PBEsol run on Ga4P3As (Cm) finished: atomic volume = 20.7 Å^3/atom
SevenNet-l3i5 (machine-learned potential) run on rocksalt LaTe finished: atomic volume = 34.2 Å^3/atom [measured: volume = 32.91 Å³/atom (diffraction)]
PET-OMat-S (machine-learned potential) run on LaNi4Zn (P-6m2) finished: atomic volume = 14.8 Å^3/atom
PBEsol run on rocksalt FNa (Fm-3m) finished: atomic volume = 12.4 Å^3/atom [measured: volume = 12.49 Å³/atom (341 K, diffraction)]
PBE run on Ge2N8Si3Zr (C2/m) finished: atomic volume = 10.0 Å^3/atom
PET-OMat-S (machine-learned potential) run on B2Fe3Ni (Fmm2) finished: atomic volume = 9.0 Å^3/atom
r2SCAN run on Ba2BrF2I (P4mm) finished: atomic volume = 27.8 Å^3/atom
SevenNet-l3i5 (machine-learned potential) run on In3GaN2As2 (Pm) finished: atomic volume = 20.1 Å^3/atom
PET-OMat-S (machine-learned potential) run on AlCoMnSi (F-43m) finished: atomic volume = 11.2 Å^3/atom
r2SCAN run on Hf2N6W3Zr (P3) finished: atomic volume = 11.6 Å^3/atom
PBE run on BaSrAl8 (C2/m) finished: atomic volume = 23.1 Å^3/atom
PBE+D3(BJ) run on TiSnSe4 (P2/m) finished: atomic volume = 23.2 Å^3/atom